First-principles data

Crystal, Space group, Method, Remark, Result, expt.
Ba3InN, "Amm2, #38", DFT (r2SCAN), -, highest magnetic moment on any atom 0.56 μ_B; magnetization 0.00 T; Fermi-level spin polarization magnitude 0.00 %; energy of the lowest non-ferromagnetic order relative to the ferromagnetic state -81 meV per magnetic atom, -
dolerophanite (copper oxysulfate), -, DFT (r2SCAN), -, highest magnetic moment on any atom 0.65 μ_B; magnetization 0.00 T; energy of the lowest non-ferromagnetic order relative to the ferromagnetic state -12 meV per magnetic atom, "ordered moment 0.86 μB (monoclinic dolerophanite, for Cu, 1.5 K, neutron powder diffraction); CuS0.5O2.5 (alloy, C2/m): saturation moment per atom 0.0575 μB (along b, 1.5 K, neutron diffraction)"
MnFe2B4, "Immm, #71", DFT (r2SCAN), -, highest magnetic moment on any atom 2.41 μ_B; magnetization 0.00 T; Fermi-level spin polarization magnitude 0.00 %; energy of the lowest non-ferromagnetic order relative to the ferromagnetic state -34 meV per magnetic atom, -
Gd3YV4O16, "C222, #21", DFT (r2SCAN), the magnetic order is undecided, highest magnetic moment on any atom 6.88 μ_B; magnetization 0.25 T; energy of the lowest non-ferromagnetic order relative to the ferromagnetic state -1 meV per magnetic atom, -
MnPd12Cu6, R-3, DFT (r2SCAN), the magnetic order is undecided, highest magnetic moment on any atom 4.17 μ_B; magnetization 0.24 T; Fermi-level spin polarization magnitude 11 %; energy of the lowest non-ferromagnetic order relative to the ferromagnetic state -9 meV per magnetic atom, -
PuNi3-type ThFe3, -, DFT (r2SCAN), -, highest magnetic moment on any atom 2.75 μ_B; magnetization 1.16 T; energy of the lowest non-ferromagnetic order relative to the ferromagnetic state 29 meV per magnetic atom, "saturation moment per atom 1.03 μB (PuNi3 type, 0 K)"
Nd6IrO12, R-3, DFT (r2SCAN), 4f moments left out; the magnetic order is undecided, highest magnetic moment on any atom 1.24 μ_B; magnetization 0.12 T; energy of the lowest non-ferromagnetic order relative to the ferromagnetic state -1 meV per magnetic atom, -
ZnFe2V3O11, "P-1, #2", r²SCAN+U, -, highest magnetic moment on any atom 3.86 μ_B; magnetization 0.00 T; energy of the lowest non-ferromagnetic order relative to the ferromagnetic state -6 meV per magnetic atom, -
UIr2Si2, "I4/mmm, #139", DFT (r2SCAN), -, highest magnetic moment on any atom 2.30 μ_B; magnetization 0.00 T; Fermi-level spin polarization magnitude 0.00 %; energy of the lowest non-ferromagnetic order relative to the ferromagnetic state -129 meV per magnetic atom, "UIr2Si2 (P4/nmm): ordered moment 0.1 μB (for U, neutron diffraction)"
Ca5As3, "P6_3/mcm, #193", r²SCAN+rVV10, the magnetic order is undecided, highest magnetic moment on any atom 0.06 μ_B; magnetization 0.05 T; Fermi-level spin polarization magnitude 3 %, -
monoclinic ferric arsenate, -, DFT (r2SCAN), -, highest magnetic moment on any atom 3.79 μ_B; magnetization 0.00 T; energy of the lowest non-ferromagnetic order relative to the ferromagnetic state -50 meV per magnetic atom, "ordered moment 4.01 μB (for Fe, 4.2 K, time-of-flight neutron powder diffraction)"
Ba2CuGe2O7, P-421m, r²SCAN+U, -, highest magnetic moment on any atom 0.72 μ_B; magnetization 0.00 T; energy of the lowest non-ferromagnetic order relative to the ferromagnetic state -2 meV per magnetic atom, -
VO2(M1), P21/c, DFT (r2SCAN), -, highest magnetic moment on any atom 0.86 μ_B; magnetization 0.40 T, -
GdCu4Ga, "Cmmm, #65", DFT (r2SCAN), -, highest magnetic moment on any atom 7.11 μ_B; magnetization 0.00 T; Fermi-level spin polarization magnitude 0.00 %; energy of the lowest non-ferromagnetic order relative to the ferromagnetic state -25 meV per magnetic atom, -
Cu2NiTeO6, "I2_12_12_1, #24", r²SCAN+U, -, highest magnetic moment on any atom 1.68 μ_B; magnetization 0.11 T; energy of the lowest non-ferromagnetic order relative to the ferromagnetic state -10 meV per magnetic atom, -
Sr6LaMn(BO3)6, P-1, r²SCAN+U, the magnetic order is undecided, highest magnetic moment on any atom 3.40 μ_B; magnetization 0.11 T; energy of the lowest non-ferromagnetic order relative to the ferromagnetic state 0.0 meV per magnetic atom, -
TiAu2, "I4/mmm, #139", DFT (r2SCAN), -, highest magnetic moment on any atom 0.66 μ_B; magnetization 0.00 T; Fermi-level spin polarization magnitude 0.00 %; energy of the lowest non-ferromagnetic order relative to the ferromagnetic state -19 meV per magnetic atom, -
Ni5(SeO3)4Br2, "P-1, #2", r²SCAN+U, -, highest magnetic moment on any atom 1.69 μ_B; magnetization 0.00 T; energy of the lowest non-ferromagnetic order relative to the ferromagnetic state -9 meV per magnetic atom, -
Ti6CrCo5, "Cmmm, #65", DFT (r2SCAN), -, highest magnetic moment on any atom 1.30 μ_B; magnetization 0.22 T; Fermi-level spin polarization magnitude 60 %; energy of the lowest non-ferromagnetic order relative to the ferromagnetic state 43 meV per magnetic atom, -
NiMn2Ti3(PO4)6, "R3, #146", r²SCAN+U, the magnetic order is undecided, highest magnetic moment on any atom 4.35 μ_B; magnetization 0.32 T; energy of the lowest non-ferromagnetic order relative to the ferromagnetic state -1 meV per magnetic atom, -
Hf3Fe8Ga, "R3m, #160", DFT (r2SCAN), -, highest magnetic moment on any atom 2.43 μ_B; magnetization 1.06 T; Fermi-level spin polarization magnitude 13 %; energy of the lowest non-ferromagnetic order relative to the ferromagnetic state 29 meV per magnetic atom, -
SrCo2(PO4)2, "P-3, #147", r²SCAN+U, -, highest magnetic moment on any atom 2.50 μ_B; magnetization 0.00 T; energy of the lowest non-ferromagnetic order relative to the ferromagnetic state -2 meV per magnetic atom, -
FeVMoO7, P-1, r²SCAN+U, -, highest magnetic moment on any atom 4.01 μ_B; magnetization 0.00 T; energy of the lowest non-ferromagnetic order relative to the ferromagnetic state -5 meV per magnetic atom, "ordered moment 4 μB (for Fe, at 4 K, by neutron diffraction)"
Sr2NbMoO6, C2/m, r²SCAN+rVV10, -, highest magnetic moment on any atom 1.35 μ_B; magnetization 0.00 T; energy of the lowest non-ferromagnetic order relative to the ferromagnetic state -167 meV per magnetic atom, -